First-principles data

1. PbZrO3 (PZO) (P4mm): MACE-MPA-0 (machine-learned potential) average volume per atom 15.2 Å^3/atom [measured: PbZrO3 (Pbam): volume 14.25 Å³/atom (300 K, diffraction)]
2. SbZn3 (Pm-3m): PET-OMAD-S (machine-learned potential) average volume per atom 18.0 Å^3/atom
3. NaBi3 (Pm-3m): r²SCAN average DOS within approximately ±0.2 eV of the Fermi level 0.546 states/eV per atom
4. MgHg2N2 (I4/mcm): r²SCAN calculated band-gap energy 0.00 eV
5. wurtzite GaN (P63mc), at 8 GPa: WC calculated smallest direct gap 2.134 eV [measured: GaN (P63mc) at ambient pressure: band gap 3.36 eV (300 K, direct)]
6. W6Mo (Fmmm), (010)-plane biaxial strain: -1%: PBEsol average DOS within approximately ±0.2 eV of the Fermi level 0.489 states/eV per atom, E_strained − E_unstrained 5.617 meV/atom, avg. in-plane stress (+ = tension) -5.772 GPa
7. LaCr4Al8 (I4/mmm): PBE maximum site-projected spin moment 1.130 Bohr magnetons
8. SrNbO3 (Imma): PBEsol density 5.877 g cm⁻³, average nearest-neighbour interatomic distance 2.137 Å, a 5.668 Å, b lattice parameter 8.003 Å, length of lattice vector c 5.693 Å, mean distance between the niobium site and the 6 closest atoms 2.015 Å
9. MgTe (Fm-3m), started as rocksalt: RPBE calculated band-gap energy 0.54 eV [measured: MgTe (F-43m): band gap 3.6 eV]
10. Sr2ScReO6 (Fm-3m), (001)-plane biaxial strain: +0.75%: PBEsol average volume per atom 12.8 Å^3/atom
11. In2Al3Sb5 (R3m): PBE ΔEf -0.14 eV per atom
12. K2NiF4-type C2S: SevenNet-0 (machine-learned potential) ΔEf -2.93 eV per atom [measured: Ca2SiO4 (phase not stated): formation enthalpy -538.5 kcal/mol, or -3.336 eV/atom (298 K)]
13. SnGeTe2 (C2/m), C2/m ordering: PET-MAD-S 1.6 (machine-learned potential) ΔEf -0.13 eV per atom
14. WMn2Sn (Fm-3m), +3.6% biaxial strain in the (001) plane, other dimensions held: PBE (remark: doubtful) average DOS within approximately ±0.2 eV of the Fermi level 0.351 states/eV per atom
15. HfZr3C3N (R3m), +1.6% equibiaxial strain in (11-20), other strain components zero: PBEsol calculated band-gap energy 0.00 eV
16. SnSi5 (Imm2): PET-OMAD-S (machine-learned potential) average volume per atom 22.0 Å^3/atom
17. B2PN, 2D form: LAK electron affinity (EA) 2.93 eV
18. CdTiO3 (R3c): PBE (remark: doubtful: it includes the strain energy of another functional's geometry) ΔEf -2.21 eV per atom [measured: CdTiO3 (R-3): formation enthalpy -1231 kJ/mol (298 K, Barin's thermochemical tables)]
19. GeSb2Se4, 2D form, uniaxial ΔL/L0 = -1% along the in-plane direction orthogonal to a shortest lattice vector: rev-vdW-DF2 (remark: doubtful) ionization potential (IP) 5.01 eV
20. SrTiO3 (STO) (Amm2): r²SCAN calculated smallest direct gap 2.877 eV [measured: SrTiO3 (perovskite, Pm-3m): smallest direct gap 3.75 eV (ellipsometry)]
21. CdTe (cadmium telluride) (P6_3/mmc): MACE-MPA-0 (machine-learned potential) average volume per atom 29.1 Å^3/atom [measured: CdTe (F-43m): volume 34.01 Å³/atom (diffraction)]
22. WMoTe4 (P2_1/m), uniaxial strain ∥ [010]: -1.2%: RPBE average DOS within approximately ±0.4 eV of the Fermi level 0.302 states/eV per atom
23. ilmenite CdSnO3 (R-3): PBEsol average volume per atom 12.9 Å^3/atom
24. Ti7Ag3Al4 (P4mm): PBEsol average DOS within approximately ±0.4 eV of the Fermi level 1.011 states/eV per atom